Calculated properties

Task: estimate the r2SCAN result for Cd2PtSn in No. 36.
Answer: volume 21.1 Å^3/atom

Q: What does PET-OMat-S (machine-learned potential) give for VRuGa in No. 194?
A: The E_form is -0.24 eV/atom.

Q: What does HSE06 give for NiAs-type barium oxide in No. 194?
A: The lowest photon energy hν with α ≥ 10 μm⁻¹ is 4.984 eV, the reflectivity at 589 nm is 11.61 %, the 589 nm refractive index is 2.034, the optical extinction coefficient at a wavelength of 589 nm is 0.000, the 193 nm refractive index is 2.278 and the optical extinction coefficient at a wavelength of 193 nm is 0.819.
In the lab, BaO (rock-salt, Fm-3m) shows a refractive index of 1.98 (at 589 nm).

Task: estimate the PET-OMat-S (machine-learned potential) result for Sc5HfMn4 in No. 123 (remark: doubtful: it relaxed to a cell whose proportions differ from the given one's by over 8%).
Answer: stiffness matrix element C44 54.84 GPa, Poisson's ratio from the Hill-averaged bulk and shear moduli 0.217, longitudinal wave velocity of the polycrystalline aggregate 3.807 km s⁻¹, shear sound speed (polycrystalline) 2.288 km s⁻¹ and Debye temperature (elastic) 284.9 K

Task: estimate the vdW-DF-C09 result for Ag2Cu5 in No. 139 (started as I4/mmm).
Answer: D(E) averaged from about 0.2 eV below to about 0.2 eV above EF 0.287 states/eV per atom

Task: estimate the HSE06 result for Ba3Sr3Pb2SbGe3 in C2.
Answer: D(E) averaged from about 0.4 eV below to about 0.4 eV above EF 0.426 states/eV per atom

Q: What does r2SCAN+rVV10 give for K2CdSiTe4 in No. 42 (+2.25% biaxial strain in the (010) plane)?
A: The directional harmonic mean hole mass ⟨1/mh*⟩⁻¹ is 0.632 m0, the ΔE vs. the undeformed cell is 5.046 meV/atom and the average in-plane stress (tensile positive) is 1.065 GPa.

Task: estimate the r2SCAN result for CdZn2BiSb in No. 164.
Answer: unit cell dimension a 4.361 Å, unit-cell parameter c 15.22 Å, crystallographic density Dx 7.605 g cm⁻³, average distance from each atom to its closest neighbor 2.811 Å, min. Cd–1NN distance 3.093 Å and largest Cd–ligand distance in the first coordination shell 3.132 Å

Q: What does optB88-vdW give for NiCuAl2 in No. 44?
A: The D(E) averaged from about 0.2 eV below to about 0.2 eV above EF is 0.376 states/eV per atom and the average vF is 6.819 10⁵ m/s.

Q: What does BEEF-vdW give for Au6In2Bi in C2/m?
A: The volume is 21.7 Å^3/atom.

Q: What does SevenNet-0 (machine-learned potential) give for SnMg3O4 in No. 166?
A: The volume is 11.0 Å^3/atom.

Q: What does PET-MAD-S 1.6 (machine-learned potential) give for Cu3Ga2 in No. 164 (remark: without LO-TO splitting)?
A: The highest-frequency Γ mode without LO–TO splitting is 257 cm-1.

Task: estimate the r2SCAN result for YAl2CNO in No. 166.
Answer: average electron effective mass 0.38 m0

Task: estimate the HSE06 result for Mn3FeCo2Ni6 in No. 25 (-2% biaxial strain in the (001) plane).
Answer: calculated band gap 0.00 eV

Q: What does r2SCAN give for HFeOSe in Pm?
A: The total magnetic moment per atom is 0.06 μ_B/atom.

Q: What does r2SCAN give for vanadium nitride (VN) in No. 139?
A: The volume is 8.7 Å^3/atom.
As measured, VN (Fm-3m) has a volume of 8.77 Å³/atom (diffraction).

Q: What does r2SCAN give for Nb3Ru in No. 223 (+1% uniaxial strain along [111], other dimensions held)?
A: The D(E) averaged from about 0.2 eV below to about 0.2 eV above EF is 0.672 states/eV per atom, the ΔE vs. the undeformed cell is 1.550 meV/atom and the uniaxial stress (tension positive) is 2.877 GPa.

Task: estimate the r2SCAN result for Pb2SnMgTe4 in No. 166.
Answer: E_form -0.55 eV/atom

Task: estimate the r2SCAN result for AlB4P4Sb in No. 44.
Answer: crystallographic density Dx 3.624 g cm⁻³, average distance from each atom to its closest neighbor 2.066 Å, unit cell dimension a 3.410 Å, unit cell dimension b 3.415 Å, unit-cell parameter c 24.86 Å and ⟨dNN⟩ (Al site, 4-fold coordination) 2.299 Å

Q: What does optB88-vdW give for Hf2RePt in No. 123 (remark: without LO-TO splitting)?
A: The highest-frequency Γ mode without LO–TO splitting is 190 cm-1.

Task: estimate the HSE06 result for ZrHf4Co in No. 123.
Answer: D(E) averaged from about 0.2 eV below to about 0.2 eV above EF 0.771 states/eV per atom

Q: What does MS-PBEl give for KSmS2 in No. 166?
A: The total magnetic moment per atom is 1.25 μ_B/atom.

Q: What does PBEsol give for InBiSe2 in No. 12?
A: The volume is 30.2 Å^3/atom.

Q: What does r2SCAN give for TiSn3S8 in No. 166 (+1% biaxial strain in the (11-20) plane)?
A: The calculated Eg (direct) is 0.907 eV.